{"compound": "Ge2SiC", "space_group": "P3m1", "system": "neutral C interstitial, 36-atom cell", "method": "DFT-PBE", "largest host-atom relaxation distance [Å]": 0.693}
{"compound": "Hf4S3Se5", "space_group": "Cm, #8", "system": "sheet, 1-layer-thick film", "method": "optB88-vdW", "remark": "doubtful", "conduction-band effective mass [mₑ]": 0.36}
{"compound": "In2Al2PAs3", "space_group": "Cm, #8", "system": "(010)-oriented surface, t_film = 8.2 Å", "method": "DFT (LDA)", "VBM depth below vacuum [eV]": 5.44}
{"compound": "HfTiN2", "space_group": "P2/m, #10", "system": "W incorporated on the Ti sublattice (site 2 of 2), 1 out of 6", "method": "MACE-MPA-0 (machine-learned potential)", "substitution energy E_sub [eV]": 3.20}
{"compound": "CdAg", "space_group": "P-6m2, #187", "system": "(11-20)-oriented surface, t_film = 9.0 Å", "method": "PBE+D3", "WF [eV]": 4.02}
{"compound": "Si2CGe", "space_group": "Pmn2_1, #31", "system": "(100)-oriented surface, t_film = 6.7 Å", "method": "DFT-PBEsol", "VBM depth below vacuum [eV]": 4.83}
{"compound": "GeSi2C2Sn", "space_group": "P3m1, #156", "system": "neutral O interstitial, 24-atom simulation cell, with respect to the elemental phases", "method": "SevenNet-l3i5 (machine-learned potential)", "E_form [eV]": -1.72}
{"compound": "TiMoAl6", "space_group": "C2/m, #12", "system": "(010)-oriented surface, t_film = 3.8 Å", "method": "DFT-PBE", "surface energy [J/m2]": 1.85}
{"compound": "Mg4SnSiO8", "space_group": "F-43m, #216", "system": "Al incorporated on the Mg sublattice, 1 out of 8", "method": "PET-OMAD-S (machine-learned potential)", "substitution energy E_sub [eV]": 0.72}
{"compound": "Na2Mn3O7", "space_group": "P-1", "system": "N substituting for O (site 5 of 7), 1 in 14", "method": "DFT-PBEsol", "length of lattice vector a [Å]": 6.702, "length of lattice vector b [Å]": 6.798, "c-axis length [Å]": 7.506, "average distance from the dopant site to its 4 nearest neighbors [Å]": 1.979, "ΔV/V (per-atom volumes) [%]": -0.141}
{"compound": "ZrTiGe2", "space_group": "Pmma, #51", "method": "DFT-PBEsol", "DOS near E_F (about ±0.4 eV) [states/eV per atom]": 0.564}
{"compound": "Nb4NiSi", "space_group": "P4/mcc, #124", "method": "PW91", "theoretical VBM–CBM gap [eV]": 0.00, "measured": "band gap 0 eV (a metal, no gap)"}
{"compound": "Cd4SSeTe2", "space_group": "Pm, #6", "system": "Sb incorporated on the S sublattice, 1 out of 4", "method": "DFT-PBEsol", "remark": "doubtful", "total spin magnetic moment of the cell [Bohr magnetons]": 0.237, "maximum site-projected spin moment [Bohr magnetons]": 0.036}
{"compound": "hieratite (K2SiF6)", "system": "Rb incorporated on the K sublattice, 1 out of 8", "method": "HSE06@PBE", "theoretical largest eigenvalue gap in the neighborhood of the Fermi level [eV]": 9.861, "theoretical energy separation between the highest filled and lowest empty states [eV]": 9.861, "measured": "undoped K2SiF6 (Fm-3m): optical gap 9.6 eV (powder, 7.3 K, exciton peak in synchrotron VUV luminescence excitation spectrum)"}
{"compound": "KLaSi2O6", "space_group": "Pmn2_1, #31", "method": "PBE+D3(BJ)", "remark": "doubtful: it includes the strain energy of another functional's geometry", "heat of formation [eV atom⁻¹]": -2.61}
{"compound": "MgAl2O4", "space_group": "Imma, #74", "method": "HSE03", "theoretical largest eigenvalue gap in the neighborhood of the Fermi level [eV]": 6.054, "theoretical energy separation between the highest filled and lowest empty states [eV]": 6.054}
{"compound": "CdZnSeTe", "space_group": "R3m, #160", "method": "WC", "theoretical direct gap E_g,dir [eV]": 0.716}
{"compound": "RbCsPtI6", "space_group": "F-43m", "system": "Ca substituting for Rb, 1 in 4", "method": "rev-vdW-DF2", "remark": "doubtful", "substitution energy E_sub [eV]": -0.51}
{"compound": "Mg2SnGeO6", "space_group": "R3, #146", "system": "Si incorporated on the Ge sublattice, 1 out of 4", "method": "DFT-PBEsol", "length of lattice vector a [Å]": 5.109, "c-axis length [Å]": 13.80, "average distance from the dopant site to its 6 nearest neighbors [Å]": 1.835, "ΔV/V (per-atom volumes) [%]": -1.183}
{"compound": "orthorhombic Sb2Se3", "space_group": "Pnma", "method": "PBEsol+D3", "theoretical VBM–CBM gap [eV]": 0.77, "measured": "band gap 1.2 eV (orthorhombic, 0 K, approximate)"}
{"compound": "PbGe", "space_group": "R-3m", "system": "(11-20) surface, 3.4 Å film", "method": "DFT (LDA)", "surface energy [J/m2]": 0.59}
{"compound": "ScGaAlN3", "space_group": "P3m1, #156", "system": "(11-20)-oriented surface, t_film = 9.2 Å", "method": "DFT-PBEsol", "remark": "doubtful: it includes the strain energy of another functional's geometry", "surface energy [J/m2]": 2.43}
{"compound": "NbS2Br2", "space_group": "P-1, #2", "system": "sheet, 2 monolayers", "method": "HSE06@PBE", "theoretical VBM–CBM gap [eV]": 2.47}
{"compound": "Ga3PAsSb", "space_group": "P3m1", "system": "(11-20) surface, 8.1 Å film", "method": "DFT-PBE", "remark": "doubtful: it includes the strain energy of another functional's geometry", "surface energy [J/m2]": 0.48}
{"compound": "LaNbO4", "space_group": "I4_1/a, #88", "system": "(001)-oriented surface, t_film = 5.7 Å", "method": "vdW-DF2", "theoretical VBM–CBM gap [eV]": 3.84, "measured": "LaNbO4 (C2/c): optical gap 4.35 eV (from a fit that allows for excitons, at an unstated temperature, by diffuse reflectance, on a powder)"}
{"compound": "MnNi2Cl6", "space_group": "C2/m, #12", "system": "sheet, 1-layer-thick film", "method": "rev-vdW-DF2", "conduction band minimum below the vacuum level [eV]": 5.77}
{"compound": "α-Pt2Si", "system": "(100)-oriented surface, t_film = 11.8 Å", "method": "DFT-PBEsol", "theoretical VBM–CBM gap [eV]": 0.00}
{"compound": "BaTeO3", "space_group": "P2_1/m, #11", "system": "(001)-oriented surface, t_film = 6.8 Å", "method": "DFT (r2SCAN)", "surface energy [J/m2]": 0.19}
{"compound": "Na2MnN2", "space_group": "P-3m1, #164", "method": "DFT-PBEsol", "length of lattice vector a [Å]": 2.975, "c-axis length [Å]": 8.727, "D_calc [g/cc]": 3.200, "mean NN distance [Å]": 2.123, "shortest nearest-neighbor distance [Å]": 1.991}
{"compound": "Ge8S2Te5Se", "system": "sheet", "method": "revTPSS", "remark": "doubtful", "VBM depth below vacuum [eV]": 4.09}
{"compound": "Pd3P2S8", "space_group": "P-3m1, #164", "system": "sheet, 1-layer-thick film", "method": "vdW-DF", "remark": "doubtful: it includes the strain energy of another functional's geometry", "heat of formation [eV atom⁻¹]": -0.30}
{"compound": "Al2GaAs3", "space_group": "I-4m2, #119", "system": "(100)-oriented surface, t_film = 4.0 Å", "method": "hybrid DFT (HSE06)", "conduction band minimum below the vacuum level [eV]": 3.47}